Measurements on Zn(IO3)2 (P21) find a bulk modulus of 21.6 GPa (powder, high-pressure X-ray diffraction). At the r²SCAN level, Zn(IO<sub>3</sub>)<sub>2</sub> (zinc iodate) in Pa-3 shows a K<sub>0</sub> of 40 GPa. According to r²SCAN, ScHf<sub>9</sub>N<sub>12</sub> in C2/m has a K<sub>0</sub> of 227 GPa. At the r²SCAN level, Li<sub>2</sub>Ca<sub>9</sub>PbNi<sub>4</sub>Si<sub>8</sub>O<sub>32</sub> in P1 shows a K<sub>0</sub> of 103 GPa. At the r2SCAN+rVV10 level, Cu3SiTe4 in I-42m shows a K<sub>0</sub> of 64 GPa. According to r2SCAN+rVV10, Na<sub>4</sub>HgTe<sub>2</sub> in P4/mmm has a K<sub>0</sub> of 23 GPa. At the r²SCAN level, LiV<sub>2</sub>CS<sub>2</sub> in P-3m1 shows a K<sub>0</sub> of 114 GPa. According to r²SCAN, Cs<sub>2</sub>SrTaO<sub>4</sub>F in Cmcm has a K<sub>0</sub> of 46 GPa. According to r²SCAN, Pr<sub>2</sub>Ge<sub>2</sub>O<sub>7</sub> in Fd-3m has a K<sub>0</sub> of 197 GPa. According to r²SCAN, AgHg<sub>2</sub>BS<sub>4</sub> in Pmn2<sub>1</sub> has a K<sub>0</sub> of 67 GPa. According to r²SCAN, Y2O2Te in I4/mmm has a K<sub>0</sub> of 86 GPa. According to r²SCAN, Ba8Au9Bi9 in P63mc has a K<sub>0</sub> of 40 GPa. At the PBEsol level, Mg<sub>5</sub>Pd<sub>2</sub>Pt<sub>4</sub>Tl in P4/mmm shows a K<sub>0</sub> of 127 GPa. According to r²SCAN, ThHf<sub>2</sub>N<sub>4</sub> in Cmcm has a K<sub>0</sub> of 222 GPa. At the PBEsol level, MoSi2-type Au<sub>2</sub>Al shows a K<sub>0</sub> of 155 GPa. According to r²SCAN, Cr<sub>3</sub>N<sub>4</sub> in P-3m1 has a K<sub>0</sub> of 236 GPa. According to r²SCAN, Sm<sub>4</sub>IrTl in F-43m has a K<sub>0</sub> of 63 GPa.